## NaLi2SbCl6 in R3, #146
hybrid DFT (HSE06) results
computed smallest direct gap: 4.41 eV
computed SOC-corrected band gap: 4.25 eV
computed smallest same-k valence-to-conduction gap with SOC: 4.26 eV

## Co4Nb2O9 in P-3c1
hybrid DFT (HSE06) results
computed smallest direct gap: 3.49 eV

## In3UBr2Cl6 in C2/m, #12
hybrid DFT (HSE06) results
computed smallest direct gap: 0.82 eV

## La3PuO8 in Cmcm, #63
hybrid DFT (HSE06) results
computed smallest direct gap: 3.03 eV

## olivine-type LiNiPO4
hybrid DFT (HSE06) results
computed smallest direct gap: 5.64 eV
measured: optical gap 5.1 eV (powder, main absorption edge in diffuse reflectance)

## K3Bi2CrSe6 in C2/m, #12
r²SCAN+rVV10 results
computed smallest direct gap: 1.38 eV
computed SOC-corrected band gap: 1.23 eV

## TlF4 in C2/m, #12
hybrid DFT (HSE06) results
computed smallest direct gap: 4.58 eV
computed SOC-corrected band gap: 4.36 eV
computed smallest same-k valence-to-conduction gap with SOC: 4.55 eV

## NaTlPaCl6 in P-31c, #163
hybrid DFT (HSE06) results
computed smallest direct gap: 3.42 eV

## Cs2CaCl4 in I4/mmm, #139
hybrid DFT (HSE06) results
computed smallest direct gap: 6.62 eV
computed SOC-corrected band gap: 6.51 eV

## Li2CdGeF8 in Cmmm, #65
hybrid DFT (HSE06) results
computed smallest direct gap: 7.19 eV
computed SOC-corrected band gap: 6.39 eV

## TlMnInBr4 in P21/m, #11
hybrid DFT (HSE06) results
computed smallest direct gap: 3.71 eV
computed SOC-corrected band gap: 3.36 eV

## Th2(BO4)(PO4) in P21/c
hybrid DFT (HSE06) results
computed smallest direct gap: 6.66 eV
computed SOC-corrected band gap: 6.66 eV
computed smallest same-k valence-to-conduction gap with SOC: 6.66 eV